| Crystal | Symmetry | System | measured | Method | Remark | Result |
|---|---|---|---|---|---|---|
| Cu3Sn intermetallic | Pmmn, No. 59 | - | volume 14.05 Å³/atom (diffraction) | GGA-PBE | - | cell volume per atom 14.6 Å3/atom |
| wurtzite AlAs | - | (11-20) slab, 8.1 Å slab | - | GGA-PBE | - | nearest-neighbor distance averaged over all atoms 2.447 angstrom; geometric slab thickness excluding atomic radii 6.504 angstrom; minimum nearest-neighbour distance 2.426 angstrom |
| scandium aluminum oxide (ScAl3O6) | R3, No. 146 | - | - | WC | - | calculated largest gap near EF 5.140 eV; calculated energy gap between occupied and unoccupied states 5.140 eV |
| ordered PbS0.5Se0.5 | P4/mmm, No. 123 | (110) slab, 9.0 Å slab | - | GGA-PBEsol | - | E_vac − E_CBM 3.74 eV |
| c-BAs | - | (110) slab, 6.8 Å slab | bulk BAs (zinc blende, F-43m): smallest direct gap 4.12 eV (300 K, spectroscopic ellipsometry) | PBEsol+D3 | - | calculated lowest direct bandgap 1.588 eV |
| potassium zinc phosphide (K4ZnP2) | R-3m, No. 166 | neutral zinc vacancy, relative to the pure elements, supercell of 28 atoms | - | PBEsol+D3 | doubtful: it includes the strain energy of another functional's geometry | ΔEf 2.59 eV |
| diamond-cubic Ge | Fd-3m | N substituting for Ge, 6.25% N | - | SCAN | - | calculated energy gap between occupied and unoccupied states 0.000 eV |
| BaPtSi3 | I4mm | neutral Pt vacancy, 25-atom cell | - | r²SCAN | - | DOS near EF (about ±0.4 eV) 0.309 states/eV per atom |
| HfO2 | P42/nmc | (100) surface, 7.1 Å film | bulk HfO2 (monoclinic, P21/c): smallest direct gap 5.61 eV (powder, 300 K, diffuse reflectance) | GGA-PBE | - | calculated lowest direct bandgap 3.775 eV |
| lead hafnium nitride (Pb3Hf3N8) | Imm2, No. 44 | - | - | GGA-PBE | - | calculated energy gap between occupied and unoccupied states 0.000 eV |
| lithium cadmium phosphide (Li4CdP2) | R-3m, No. 166 | (11-20) slab, 6.6 Å slab | - | GGA-PBE | doubtful | minimum nearest-neighbour distance 2.367 angstrom |
| ordered Si0.375Ge0.625 | P-43m, No. 215 | - | - | GGA-PBE | - | cell volume per atom 22.3 Å3/atom |
| WSeS | C2/m | - | - | r2SCAN+D3(BJ) | - | cell volume per atom 19.3 Å3/atom |
| AuAg3 | - | (0001) film, about 9 Å thick, with Pd for the outermost Ag | - | GGA-PBE | - | calculated energy gap 0.00 eV |
| orthorhombic PdS2 | - | free-standing 2D crystal, 1 monolayer | - | rev-vdW-DF2 | - | cleavage energy Ecl 0.42 J m⁻² |
| cesium potassium tin chloride (CsKSnCl6) | F-43m, No. 216 | (110) slab, 3.7 Å slab | - | GGA-PBE | - | surface energy σ 0.09 J m⁻² |
| Ag3W | Fm-3m | - | - | GGA-PBEsol | - | mass density 12.97 g/cm3; nearest-neighbor distance averaged over all atoms 2.763 angstrom; length of lattice vector a 6.382 angstrom; average distance from W to its 8 nearest neighbors 2.763 angstrom; average distance from Ag to its 8 nearest neighbors 2.763 angstrom |
| ordered Al0.5Ga0.5P | P3m1, No. 156 | - | - | GGA-PBEsol | doubtful: it includes the strain energy of another functional's geometry | formation enthalpy -0.47 eV per atom |
| Na2CdPb | F-43m | (110) surface, 10.6 Å film | - | GGA-PBEsol | doubtful | DOS near EF (about ±0.2 eV) 0.211 states/eV per atom |
| Ga3P2As | Imm2, No. 44 | (010) slab, 5.9 Å slab | - | RPBE | - | E_vac − E_CBM 4.73 eV |
| GeSiO4 | Cmmm | (010) surface, 9.2 Å film | - | PBE+D3(BJ) | - | E_vac − E_CBM 5.58 eV |
| tetragonal SrTiO3 | - | nitrogen at the oxygen position (6-fold site), 16.7% N-doped | - | DFT-LDA | - | length of lattice vector a 5.451 angstrom; unit cell dimension c 7.849 angstrom; avg. dopant–NN distance (2 neighbors) 1.973 angstrom; relative change in volume per atom 1.874 % |
| Al4GeO8 | C2/m, No. 12 | (001) slab, 15.1 Å slab | - | PBE0@PBE | - | E_vac − E_CBM 3.72 eV |
| MgGeAs2 | I-42d | - | - | r²SCAN | - | highest phonon frequency at q = 0 for the cell used in the calculation 294.6 cm⁻¹ |
| ordered Hf0.5Ti0.5Se2 | C2/m, No. 12 | - | - | r2SCAN+rVV10 | - | cell volume per atom 23.7 Å3/atom |
| sodium chloride (NaCl) | - | (110) slab, 8.0 Å slab | NaCl (Fm-3m): electron affinity 0.8 eV (published photoelectric threshold minus luminescence-excitation gap) | GGA-PBE | - | E_vac − E_CBM 2.06 eV |
| ordered Ga0.5Al1.5O3 | R3, No. 146 | silicon at the aluminum position (site 1 of 3), 16.7% Si-doped | Ga0.5Al1.5O3 (alloy, R-3c): band gap 7.88 eV (film, XPS energy-loss onset) | PBE+D3(BJ) | - | calculated largest gap near EF 3.183 eV; calculated energy gap between occupied and unoccupied states 0.000 eV |
| Al2NP | P3m1, No. 156 | (11-20) slab, 5.2 Å slab | - | HSEsol | - | E_vac − E_CBM 3.71 eV |
| Al5PAs4 | R3m | (11-20) surface, 8.0 Å film | - | MACE-MPA-0 (machine-learned potential) | - | surface energy σ 0.66 J m⁻² |
| ordered Al0.8Ga0.2N | R3m, No. 160 | neutral gallium-on-aluminum antisite defect (site 2 of 4), relative to the pure elements, supercell of 40 atoms | - | PBE+D3(BJ) | doubtful: it includes the strain energy of another functional's geometry | ΔEf 1.91 eV |
| InBiGaAlSb4 | I-4 | (100) surface, 6.4 Å film | - | r²SCAN | doubtful: it includes the strain energy of another functional's geometry | surface energy σ 0.29 J m⁻² |
| AuCu3-type ScIn3 | Pm-3m | (111) surface, 5.1 Å film | - | GGA-PBEsol | doubtful | DOS near EF (about ±0.2 eV) 0.980 states/eV per atom |